VCrB4 [Immm]
functional: DFT (LDA)
remark: doubtful: it includes the strain energy of another functional's geometry
formation energy: -0.60 eV per atom

β-silver telluride, (001) facet, film 15.5 angstroms in thickness
functional: DFT (PBE)
calculated band gap: 0.00 eV
experiment: bulk Ag2Te (P21/c): band gap = 0.05 eV

In2PAs [P3m1], (11-20) facet, film 10.7 angstroms in thickness
functional: PET-OMat-S (machine-learned potential)
γ_surf: 0.44 J/m2

Li2NbBiO6 [R-3], (11-20) facet, film 7.8 angstroms in thickness
functional: DFT (PBEsol)
mean distance to the closest neighbouring atom: 1.935 Å
film thickness t from the outermost nuclear positions: 7.118 Å
smallest interatomic separation: 1.767 Å

tetragonal strontium disilicide, (110) facet, film 4.7 angstroms in thickness
functional: PBE+D3
remark: doubtful: it includes the strain energy of another functional's geometry
γ_surf: 0.83 J/m2

Cs2MnNiI6 [P-3m1]
functional: B3LYP
remark: doubtful
calculated largest gap near E_F: 2.582 eV

ZrPCl [P3m1], neutral Cl vacancy, under +0.8% of biaxial strain in the (0001) plane, 27-atom cell
functional: PBE+D3(BJ)
remark: doubtful
calculated largest gap near E_F: 1.051 eV

Bi3SbTe6 [Cm], 2D form, 1-layer-thick film
functional: PBE+D3(BJ)
mean distance to the closest neighbouring atom: 3.056 Å
geometric thickness (center to center of the outermost atoms): 7.562 Å
lattice constant a: 4.318 Å
b: 7.498 Å

Au2Ag, (0001)-oriented slab, thickness ≈ 14 Å, indexed as {111} in the underlying cubic cell, Li substituted for the outermost Au
functional: DFT (LDA)
density of states within about 0.2 eV of the Fermi energy: 0.358 states/eV per atom

zinc blende zirconium carbide, neutral native Zr interstitial, 32-atom host supercell, C-rich regime
functional: DFT (r2SCAN)
defect formation enthalpy ΔH_f: 4.82 eV

Sn3PbSe4 [Pm-3m]
functional: DFT (r2SCAN)
calculated ε(lowest unoccupied) − ε(highest occupied): 0.000 eV

Ru2Cl3Br3 [Amm2], neutral missing Cl atom (site 1 of 2), 32-atom supercell, referenced to the pure elements
functional: MACE-MPA-0 (machine-learned potential)
remark: doubtful: it includes the strain energy of another functional's geometry
defect formation enthalpy ΔH_f: 2.29 eV

Hf2ZrTaSe8 [P2/m]
functional: PBE+D3(BJ)
density of states within about 0.4 eV of the Fermi energy: 0.273 states/eV per atom

InTe (indium monotelluride) [P63/mmc], neutral antisite Te on the In sublattice, 32-atom host supercell, Te-rich regime
functional: PBE+D3(BJ)
remark: doubtful
defect formation enthalpy ΔH_f: 0.98 eV

ScLuAl2O6 [P-3m1], F at the O position (site 1 of 3), site fraction 1/18
functional: DFT (r2SCAN)
energy of substitution: 1.84 eV

CdMgZn2Te4 [Pm]
functional: r2SCAN+D3(BJ)
volume: 30.9 Å3/atom

Mg8SiGe3 [Pm-3m]
functional: WC
bulk elastic modulus: 56 GPa

NbWMoSi6 [Fmm2], neutral Si vacancy (next to 1 Mo, 3 Nb, 5 Si and 1 W), 27-atom cell
functional: rSCAN
remark: doubtful: the average over energy may be far from the value at the Fermi level itself, and can even change the other way
density of states within about 0.4 eV of the Fermi energy: 0.353 states/eV per atom

SnPbGe2 [R3m], (11-20) facet, film 6.7 angstroms in thickness
functional: PBE+D3(BJ)
workfunction: 4.65 eV

Co3Ni3Sn4Te3S [Cm]
functional: DFT (PBEsol)
volume: 17.9 Å3/atom

PtInAl [F-43m], (110) facet, film 11.0 angstroms in thickness
functional: DFT (PBE)
mean distance to the closest neighbouring atom: 2.631 Å
film thickness t from the outermost nuclear positions: 9.321 Å
smallest interatomic separation: 2.531 Å

AgAl [P-6m2], (11-20) facet, film 7.4 angstroms in thickness
functional: DFT (PBE)
γ_surf: 0.82 J/m2

MgY2 [R32]
functional: PET-MAD-S 1.6 (machine-learned potential)
formation energy: 0.06 eV per atom

Zn3CdO4 [P-43m]
functional: SevenNet-0 (machine-learned potential)
bulk elastic modulus: 121 GPa

Ga5PAs4 [Cm], neutral antisite P on the As sublattice (site 4 of 4), 30-atom supercell, referenced to the pure elements
functional: DFT (PBEsol)
defect formation enthalpy ΔH_f: -0.16 eV

MgZnO2 [P4/mmm]
functional: RPBE
highest Γ-point phonon frequency of the simulation cell: 481.6 cm⁻¹
alloy formation enthalpy from the Fm-3m parent compounds MgO and ZnO: -11.98 meV atom⁻¹

NaMnH4 [Cmmm], (010) surface, 6.8 Å film
functional: DFT (PBE)
remark: doubtful: it includes the strain energy of another functional's geometry
γ_surf: 0.06 J/m2

In6SbAs2P3 [P31m]
functional: DFT (r2SCAN)
calculated largest gap near E_F: 0.274 eV
calculated ε(lowest unoccupied) − ε(highest occupied): 0.274 eV

Na3SbS4 [I-43m], (001) surface, 10.7 Å film
functional: HSE06@PBE
conduction band minimum below the vacuum level: 3.81 eV

SnSi7 [P-43m]
functional: DFT (PBE)
bulk elastic modulus: 79 GPa

Ti2P [P31m]
functional: DFT (PBE)
remark: doubtful
density of states within about 0.4 eV of the Fermi energy: 0.737 states/eV per atom

C14 Be2Mo [P63/mmc], neutral missing Mo atom, supercell size: 36 atoms
functional: DFT (r2SCAN)
density of states within about 0.4 eV of the Fermi energy: 0.282 states/eV per atom